Computed values

[GGA-PBE] rhombohedral tantalum tungsten carbide TaWC₂ (space group R-3m): atomic volume = 10.9 Å^3/atom
[GGA-PBEsol] orthorhombic silicon dioxide (SiO₂) (space group Cmcm), +0.5% biaxial strain in the (100) plane: atomic volume = 18.7 Å^3/atom [measured: unstrained SiO2 (P3221): volume = 12.56 Å³/atom (298 K, diffraction)]
[MS2] InAlP2 (space group P3m1): atomic volume = 22.9 Å^3/atom
[PET-OMat-S (machine-learned potential)] cubic potassium silver cobalt fluoride K₂AgCoF₆ (space group Fm-3m), +1% biaxial strain in the (001) plane: atomic volume = 15.6 Å^3/atom
[GFN1-xTB (tight binding)] rhombohedral ordered Ga₀.₄Al₀.₆P₀.₄As₀.₆ (space group R3m): atomic volume = 22.2 Å^3/atom
[GGA-PBE] rhombohedral ordered In₀.₆Ga₀.₄P₀.₈As₀.₂ (space group R3m), -1.5% uniaxial strain along [0001]: atomic volume = 24.6 Å^3/atom
[rigid-ion Morse (force field)] orthorhombic ordered Ca₀.₅Sr₀.₅SnO₃ (space group Amm2): atomic volume = 13.2 Å^3/atom
[PET-MAD-S 1.6 (machine-learned potential)] hexagonal tantalum nitride Ta₅N₆ (space group P6₃/mcm), +1% biaxial strain in the (0001) plane: atomic volume = 11.2 Å^3/atom [measured: unstrained Ta5N6 (P63/mcm): volume = 10.92 Å³/atom (diffraction)]
[MACE-MPA-0 (machine-learned potential)] triclinic ordered MgSi₀.₂₅Ge₀.₇₅N₂ (space group P1): atomic volume = 12.6 Å^3/atom
[GGA-PBE] orthorhombic yttrium scandium indium nitride YSc₂In₂N₅ (space group Imm2), -0.8% biaxial strain in the (001) plane: atomic volume = 12.8 Å^3/atom
[GGA-PBEsol] tetragonal Br₄Cu₅F (space group I4/mmm), at 6 GPa: atomic volume = 16.6 Å^3/atom
[SevenNet-l3i5 (machine-learned potential)] orthorhombic calcium tin titanium oxide Ca₂SnTiO₆ (space group Amm2): atomic volume = 13.0 Å^3/atom
[MACE-MPA-0 (machine-learned potential)] Nb2S5 (space group I4/mmm): atomic volume = 35.3 Å^3/atom
[revPBE] trigonal S₅TeZn₆ (space group P3m1): atomic volume = 22.7 Å^3/atom
[MACE-MPA-0 (machine-learned potential)] cubic ordered In₀.₂₅Ga₀.₇₅Sb (space group P-43m), -0.75% biaxial strain in the (111) plane: atomic volume = 31.0 Å^3/atom
[rev-vdW-DF2] monoclinic tin zinc oxide SnZnO₂ (space group Pm), at 1.5 GPa: atomic volume = 17.2 Å^3/atom
[r²SCAN] B2 AlCo: atomic volume = 11.2 Å^3/atom
[optB88-vdW] trigonal gold copper chloride Au₂CuCl₃ (space group P-3m1): atomic volume = 19.5 Å^3/atom
[GGA-PBEsol] tetragonal calcium bismuth niobium oxide Ca₂BiNbO₆ (space group P4/mmm): atomic volume = 14.7 Å^3/atom
[r²SCAN] trigonal C₂SiTi (space group P3m1): atomic volume = 11.7 Å^3/atom
[GGA-PBEsol] trigonal hafnium titanium niobium nitride HfTiNbN₃ (space group P-3m1), +1.5% uniaxial strain along [0001]: atomic volume = 10.4 Å^3/atom
[GGA-PBEsol] hexagonal FScSe₃Zn₂ (space group P-6m2): atomic volume = 17.1 Å^3/atom
[PET-OMat-S (machine-learned potential)] hexagonal WC (space group P-6m2), -0.5% biaxial strain in the (0001) plane: atomic volume = 10.5 Å^3/atom [measured: unstrained WC (P-6m2): volume = 10.38 Å³/atom (diffraction)]
[vdW-DF-C09] orthorhombic Ge₂N₂O (space group Cmc2₁), -1% uniaxial strain along [001]: atomic volume = 13.5 Å^3/atom [measured: unstrained Ge2N2O (Cmc21): volume = 13.68 Å³/atom (diffraction)]
[GGA-PBEsol] rhombohedral scandium gallium aluminum oxide ScGaAl₂O₆ (space group R3), +1.5% biaxial strain in the (0001) plane: atomic volume = 9.9 Å^3/atom
[GFN1-xTB (tight binding)] trigonal SSe₃TiW (space group P3m1): atomic volume = 18.3 Å^3/atom
[PET-OMat-S (machine-learned potential)] monoclinic Rh-Pt-Al compound RhPtAl₂ (space group C2/m): atomic volume = 14.7 Å^3/atom
[GGA-PBEsol] cubic V-Co-Ni compound V₆CoNi (space group Pm-3), +1% uniaxial strain along [001]: atomic volume = 12.2 Å^3/atom
[PET-OMAD-S (machine-learned potential)] orthorhombic tungsten cobalt silicide WCoSi (space group Amm2), -1.6% uniaxial strain along [010]: atomic volume = 11.9 Å^3/atom
[r²SCAN] tetragonal strontium titanium zirconium oxide SrTi₂ZrO₆ (space group P4/mmm), at 8 GPa: atomic volume = 11.1 Å^3/atom
[MACE-MPA-0 (machine-learned potential)] monoclinic Pt-Cd-Sn compound Pt₃Cd₃Sn₂ (space group Pm), -1% biaxial strain in the (001) plane (remark: doubtful: it relaxed to a cell whose proportions differ from the given one's by over 8%): atomic volume = 20.4 Å^3/atom
[r²SCAN] tetragonal Ca₂O₈TeW (space group I-4): atomic volume = 13.1 Å^3/atom